First-principles data

| Formula | Space group | Case | measured | Functional | Remark | Result |
|---|---|---|---|---|---|---|
| InWN3 (indium tungsten nitride) | Pmc2_1 | +3% equibiaxial strain in (001), other strain components zero | - | DFT (PBEsol) | - | optical absorption threshold at 10 per micron 1.741 eV; R at 589 nm 44.29 %; 589 nm refractive index 4.586; k at 589 nm 1.313; 193 nm refractive index 1.968; k at 193 nm 1.962 |
| BaSrCu2Se2F2 | P4mm | - | - | hybrid DFT (HSE06) | - | optical absorption threshold at 10 per micron 3.486 eV; R at 589 nm 18.88 %; 589 nm refractive index 2.537; k at 589 nm 0.000; 193 nm refractive index 2.243; k at 193 nm 1.466 |
| pyrite-type GeN2 | Pa-3 | -1% uniaxial strain along [111] | - | hybrid DFT (HSE06) | - | optical absorption threshold at 10 per micron 5.213 eV; R at 589 nm 17.04 %; 589 nm refractive index 2.406; k at 589 nm 0.000; 193 nm refractive index 3.029; k at 193 nm 0.372 |
| Ge3Cl2Br4 | P-3m1 | - | - | HSE12s | - | optical absorption threshold at 10 per micron 3.889 eV; R at 589 nm 18.32 %; 589 nm refractive index 2.497; k at 589 nm 0.000; 193 nm refractive index 2.156; k at 193 nm 2.165 |
| kesterite-type Cu2ZnGeS4 | - | uniaxial strain ∥ [110]: -2% | unstrained Cu2ZnGeS4 (I-4): refractive index = 2.65 (at 886 nm, variable-angle spectroscopic ellipsometry) | DFT (PBEsol) | - | optical absorption threshold at 10 per micron 1.488 eV; R at 589 nm 27.32 %; 589 nm refractive index 2.843; k at 589 nm 0.936; 193 nm refractive index 2.493; k at 193 nm 2.143 |
| ScSiIO6 | P312 | - | - | MS-B86bl | - | optical absorption threshold at 10 per micron 2.044 eV; R at 589 nm 33.89 %; 589 nm refractive index 3.682; k at 589 nm 0.599; 193 nm refractive index 1.532; k at 193 nm 1.694 |
| cubic BaTiO3 | Pm-3m | - | refractive index = 2.4 (cubic perovskite, single crystal) | hybrid DFT (HSE06) | - | optical absorption threshold at 10 per micron 3.932 eV; R at 589 nm 15.64 %; 589 nm refractive index 2.308; k at 589 nm 0.000; 193 nm refractive index 1.591; k at 193 nm 1.374 |
| Ba2MgSeO6 | Fm-3m | - | - | DFT (r2SCAN) | - | optical absorption threshold at 10 per micron 6.315 eV; R at 589 nm 13.66 %; 589 nm refractive index 2.163; k at 589 nm 0.126; 193 nm refractive index 2.582; k at 193 nm 0.272 |
| Cs2LiAlH6 (cesium lithium aluminum hydride) | Fm-3m | in the unit cell of Rb2LiAlH6 | - | hybrid DFT (HSE06) | - | optical absorption threshold at 10 per micron 5.523 eV; R at 589 nm 10.90 %; 589 nm refractive index 1.986; k at 589 nm 0.000; 193 nm refractive index 2.567; k at 193 nm 0.940 |
| chalcopyrite MgGeP2 | - | - | - | DFT (r2SCAN) | - | optical absorption threshold at 10 per micron 2.531 eV; R at 589 nm 30.82 %; 589 nm refractive index 3.496; k at 589 nm 0.002; 193 nm refractive index 1.765; k at 193 nm 2.414 |
| Mg2HgMnTe4 | P3m1 | - | - | DFT (PBEsol) | not the ground state | optical absorption threshold at 10 per micron 2.020 eV; R at 589 nm 30.35 %; 589 nm refractive index 3.345; k at 589 nm 0.576; 193 nm refractive index 1.458; k at 193 nm 2.148 |
| NaF5 (sodium fluoride) | I4_1/amd | 5 GPa | - | DFT (r2SCAN) | - | optical absorption threshold at 10 per micron 1.260 eV; R at 589 nm 69.60 %; 589 nm refractive index 1.069; k at 589 nm 3.128; 193 nm refractive index 0.700; k at 193 nm 0.097 |
| AlB2P3 | P6_3mc | - | - | DFT (r2SCAN) | - | optical absorption threshold at 10 per micron 3.116 eV; R at 589 nm 29.44 %; 589 nm refractive index 3.368; 193 nm refractive index 2.212; k at 193 nm 3.331 |
| Ca2AgCuS2F2 | P-4m2 | in the unit cell of Sr2AgCuS2F2 | - | GW (G0W0@PBE) | - | optical absorption threshold at 10 per micron 3.790 eV; R at 589 nm 17.62 %; 589 nm refractive index 2.437; k at 589 nm 0.142; 193 nm refractive index 1.950; k at 193 nm 1.192 |
| MgZnHfO4 (magnesium zinc hafnium oxide) | Cm | - | - | r²SCAN0 | - | optical absorption threshold at 10 per micron 7.148 eV; R at 589 nm 7.519 %; 589 nm refractive index 1.756; k at 589 nm 0.000; 193 nm refractive index 2.072; k at 193 nm 0.040 |
| cinnabar-type HgSe | P3_221 | [11-20], [1-100] shear strain component = +2.4% | unstrained HgSe (F-43m): refractive index = 3.46 (at 589 nm) | HSE06+D3(BJ) | - | optical absorption threshold at 10 per micron 2.659 eV; R at 589 nm 31.46 %; 589 nm refractive index 3.549; k at 589 nm 0.132; 193 nm refractive index 1.225; k at 193 nm 2.054 |
| Mg2Ge5ZnO8 | P4mm | 1 GPa | - | hybrid DFT (HSE06) | - | optical absorption threshold at 10 per micron 3.828 eV; R at 589 nm 16.92 %; 589 nm refractive index 2.398; k at 589 nm 0.000; 193 nm refractive index 2.138; k at 193 nm 1.534 |
| CuCNO | P6_3mc | - | - | DFT (r2SCAN) | - | optical absorption threshold at 10 per micron 3.398 eV; R at 589 nm 13.44 %; 589 nm refractive index 2.158; k at 589 nm 0.001; 193 nm refractive index 1.786; k at 193 nm 1.026 |
| Mg2AsN3 | Cmc2_1 | [100], [001] shear strain component = +3.38% | - | LAK | - | optical absorption threshold at 10 per micron 5.001 eV; R at 589 nm 12.56 %; 589 nm refractive index 2.098; k at 589 nm 0.000; 193 nm refractive index 2.526; k at 193 nm 0.793 |
| anorpiment (As2S3) | - | - | As2S3 (amorphous): refractive index = 2.4 (fiber glass) | r²SCAN+D3(BJ) | - | optical absorption threshold at 10 per micron 2.779 eV; R at 589 nm 25.02 %; 589 nm refractive index 3.002; k at 589 nm 0.001; 193 nm refractive index 1.923; k at 193 nm 1.893 |
| Y2Se3 | P-3m1 | +0.75% shear strain between [1-100] and [0001] | - | hybrid DFT (HSE06) | - | optical absorption threshold at 10 per micron 2.764 eV; R at 589 nm 27.86 %; 589 nm refractive index 3.236; k at 589 nm 0.000; 193 nm refractive index 2.070; k at 193 nm 2.213 |
| K2TiBr4I2 | C2/m | - | - | DD-r²SCANH | - | optical absorption threshold at 10 per micron 3.304 eV; R at 589 nm 12.40 %; 589 nm refractive index 2.087; k at 589 nm 0.000; 193 nm refractive index 1.664; k at 193 nm 0.266 |
| MgTiSi2O7 | C2 | - | - | DFT (PBEsol) | - | optical absorption threshold at 10 per micron 3.514 eV; R at 589 nm 12.61 %; 589 nm refractive index 2.102; k at 589 nm 0.000; 193 nm refractive index 1.942; k at 193 nm 0.733 |
| Cd2Zn3S4Te | R3m | - | - | hybrid DFT (HSE06) | - | optical absorption threshold at 10 per micron 3.345 eV; R at 589 nm 19.12 %; 589 nm refractive index 2.553; k at 589 nm 0.042; 193 nm refractive index 2.575; k at 193 nm 1.860 |